Calculated properties

Crystal & Symmetry & Case & Functional & Remark & Result & expt. \\
\hline
BaGeF$_{6}$ & R$\bar{3}$m, #166 & - & DFT (PBEsol) & without LO-TO splitting & top zone-centre optical mode 600 cm^-1 & - \\
Ta4Pd5Pt & Cmmm & - & r2SCAN meta-GGA & - & ρ 15.18 g/cc; ⟨d$_{NN}$⟩ 2.785 angstrom; a-axis lattice constant 4.000 angstrom; b lattice parameter 19.90 angstrom; lattice constant c 3.988 angstrom; Pd–neighbour distance averaged over the 12 closest atoms 2.823 angstrom & - \\
ε-InSe & - & +2.4% uniaxial strain along [0001] & r2SCAN+D3(BJ) & - & lowest optical phonon frequency at Γ (imaginary shown as negative) 14.08 cm^-1 & - \\
CaAgF$_{4}$ & I4/mcm, #140 & - & HSE06 hybrid DFT & - & cell volume per atom 14.0 Å³/atom & - \\
Hf$_{2}$S & P6$_{3}$/mmc, #194 & -1.2% biaxial strain in the (10-10) plane & HSE12s+SOC & - & strain energy 5.329 meV per atom; average in-plane stress (tensile positive) -3.670 GPa & - \\
Hg$_{6}$S$_{2}$Te$_{3}$Se & Cm, #8 & - & Stillinger-Weber (force field) & without LO-TO splitting & top zone-centre optical mode 325 cm^-1 & - \\
Ir$_{5}$Pt & P4/mmm, #123 & - & r2SCAN meta-GGA & - & D(E) averaged from about 0.2 eV below to about 0.2 eV above E$_{F}$ 0.977 states/eV per atom; Drude plasma energy ħω_p averaged over directions 8.535 eV; Drude ħω_p (ab-plane component) 8.936 eV; Drude plasma energy ħω_p along the c axis 7.670 eV; ρ × λ (directional average) 4.505 10⁻¹⁶ Ω m²; product of resistivity and electron mean free path in the ab plane 4.061 10⁻¹⁶ Ω m² & - \\
SrZn$_{2}$Bi$_{2}$ & P$\bar{3}$m1, #164 & - & HSE12s & - & theoretical band-gap energy 0.00 eV & - \\
Cr$_{3}$Si & Fm$\bar{3}$m, #225 & +0.8% uniaxial strain along [001] & DFT (PBEsol) & - & total magnetic moment per atom 0.24 μB per atom & - \\
ordered Mg$_{0.4}$Cd$_{0.6}$S$_{0.2}$Se$_{0.8}$ & Imm2, #44 & - & GLLB-SC & - & m$_{e}$* 0.18 m0 & - \\
HfFe$_{2}$Pd$_{9}$ & P$\bar{3}$m1, #164 & - & WC & not the ground state & total magnetic moment per atom 0.71 μB per atom & - \\
ordered Sr$_{0.5}$Ca$_{0.5}$O & P4/mmm, #123 & at 6 GPa & rigid-ion Morse (force field) & - & cell volume per atom 14.5 Å³/atom & - \\
YbNi$_{2}$Si$_{2}$ & I4/mmm, #139 & +1.5% biaxial strain in the (100) plane & r2SCAN meta-GGA & doubtful: two programs disagree under PBEsol & lattice constant c 9.700 angstrom; smallest first-neighbour distance of ytterbium 3.039 angstrom; strain along the (100) plane normal -1.200 % & - \\
Sb$_{3}$Ga$_{2}$N$_{4}$As & R3m, #160 & - & r2SCAN+SOC & - & heat of formation 0.31 eV per atom & - \\
EuGe2-type BaSi$_{2}$ & - & +1.5% biaxial strain in the (10-10) plane & HSEsol & without LO-TO splitting & top zone-centre optical mode 419 cm^-1 & BaSi2 (orthorhombic, Pnma): highest zone-centre phonon = 486 cm⁻¹ (film, Raman microscopy) \\
HfWTi$_{2}$Si$_{4}$ & Pmm2, #25 & - & DFT (PBEsol) & - & cell volume per atom 15.3 Å³/atom & - \\